First-principles data

Within PBE, intermetallic PdFe2 [Fmmm] (remark: doubtful) is found to have a unit cell dimension a of 3.731 Å and a unit cell dimension c of 11.37 Å.
Within PBE+D3(BJ), WNbSSe3 [P3m1] (biaxial ε_∥ = +3%, (0001) plane) is found to have a unit cell dimension a of 3.418 Å, a unit cell dimension c of 12.33 Å, a volumetric mass density of 7.263 g/cc, a mean nearest-neighbour (NN) spacing of 2.540 Å, a shortest S–neighbor distance in the first coordination shell of 2.473 Å and a first-shell S bond distance (max.) of 2.473 Å.
ordered In0.25Ga0.75N [Amm2] (biaxial ε_∥ = -0.5%, (010) plane) was studied in PBE, where its unit cell dimension a equals 3.285 Å, its lattice parameter b equals 6.641 Å, its unit cell dimension c equals 9.334 Å, its volumetric mass density equals 6.198 g/cc, its mean nearest-neighbour (NN) spacing equals 1.987 Å and its shortest N–neighbor distance in the first coordination shell equals 1.938 Å.
NbZrCrN3 (niobium zirconium chromium nitride) [I4mm] (biaxial ε_∥ = -1%, (001) plane) was studied in PBE, where its unit cell dimension a equals 3.111 Å, its unit cell dimension c equals 13.29 Å, its volumetric mass density equals 7.181 g/cc, its mean nearest-neighbour (NN) spacing equals 2.091 Å, its shortest Zr–neighbor distance in the first coordination shell equals 2.115 Å and its first-shell Zr bond distance (max.) equals 2.347 Å.
ordered Hf0.25Ti0.75O2 [C222] was studied in r2SCAN, where its unit cell dimension a equals 5.415 Å, its lattice parameter b equals 9.851 Å, its unit cell dimension c equals 5.422 Å, its volumetric mass density equals 5.168 g/cc and its mean nearest-neighbour (NN) spacing equals 1.944 Å.
Within PBEsol, PbSbAsO6 [P312] (biaxial ε_∥ = -2.4%, (0001) plane) is found to have a unit cell dimension a of 5.027 Å, a unit cell dimension c of 5.546 Å, a volumetric mass density of 6.838 g/cc, a mean nearest-neighbour (NN) spacing of 1.948 Å, a shortest Sb–neighbor distance in the first coordination shell of 1.985 Å and a first-shell Sb bond distance (max.) of 1.985 Å.
W2MoO9 [Cmmm] (+0.5% biaxial strain in the (001) plane) was studied in PBE, where its unit cell dimension a equals 7.497 Å, its lattice parameter b equals 12.96 Å, its unit cell dimension c equals 3.827 Å, its volumetric mass density equals 5.429 g/cc, its mean nearest-neighbour (NN) spacing equals 1.918 Å and its shortest Mo–neighbor distance in the first coordination shell equals 1.914 Å.
Na2MnNiO3 (sodium manganese nickel oxide) [P212121] was studied in PBE+U, where its unit cell dimension a equals 6.306 Å, its lattice parameter b equals 6.324 Å and its unit cell dimension c equals 9.518 Å.
A15 trichromium silicide was studied in PBE, where its unit cell dimension a equals 4.511 Å, its volumetric mass density equals 6.662 g/cc and its mean nearest-neighbour (NN) spacing equals 2.322 Å. Experimentally, it has a = 4.55 Å (Cr3Si type (A15)) and a density of 6430 kg/m³ (A15).
Within PBEsol, Ni2CuSn [R3m] (+2% biaxial strain in the (0001) plane) is found to have a unit cell dimension a of 4.244 Å, a unit cell dimension c of 20.30 Å, a volumetric mass density of 9.429 g/cc, a mean nearest-neighbour (NN) spacing of 2.528 Å, a shortest Ni–neighbor distance in the first coordination shell of 2.502 Å and a first-shell Ni bond distance (max.) of 2.973 Å.
KBBF (Be2KBO3F2) was studied in PBE, where its unit cell dimension a equals 4.459 Å, its unit cell dimension c equals 19.49 Å, its volumetric mass density equals 2.285 g/cc and its mean nearest-neighbour (NN) spacing equals 1.612 Å. When it is measured, a = 4.429 Å (R32 layered structure, 300 K, synchrotron powder XRD) and the density is 2.4 g/cm³ (single crystal).
Within r2SCAN, intermetallic AuCuSn2 [P3m1] (uniaxially strained by +2% along [0001]) is found to have a unit cell dimension a of 4.233 Å, a unit cell dimension c of 16.19 Å, a volumetric mass density of 9.873 g/cc, a mean nearest-neighbour (NN) spacing of 2.687 Å, a shortest Sn–neighbor distance in the first coordination shell of 2.732 Å and a first-shell Sn bond distance (max.) of 2.856 Å.
Within rev-vdW-DF2, AlBNSb [Pmm2] is found to have a unit cell dimension a of 2.856 Å, a lattice parameter b of 5.544 Å, a unit cell dimension c of 8.268 Å, a volumetric mass density of 4.403 g/cc and a mean nearest-neighbour (NN) spacing of 1.775 Å.
Si6C5Ge [Cm] was studied in PBE, where its unit cell dimension a equals 17.04 Å, its lattice parameter b equals 3.165 Å, its unit cell dimension c equals 5.309 Å, its volumetric mass density equals 3.494 g/cc, its mean nearest-neighbour (NN) spacing equals 1.934 Å and its lattice angle β of the conventional cell equals 90.17 deg.
Within PBE, Sn4Ge2SeTe5 [P3m1] (biaxial ε_∥ = +1.5%, (0001) plane) is found to have a unit cell dimension a of 4.434 Å, a unit cell dimension c of 21.80 Å, a volumetric mass density of 5.981 g/cc, a mean nearest-neighbour (NN) spacing of 2.997 Å, a shortest Sn–neighbor distance in the first coordination shell of 2.920 Å and a first-shell Sn bond distance (max.) of 3.369 Å.
intermetallic CoCu3Al8 [C2] was studied in PBEsol, where its unit cell dimension a equals 7.565 Å, its lattice parameter b equals 5.971 Å, its unit cell dimension c equals 7.721 Å, its volumetric mass density equals 4.547 g/cc, its mean nearest-neighbour (NN) spacing equals 2.448 Å and its lattice angle β of the conventional cell equals 102.9 deg.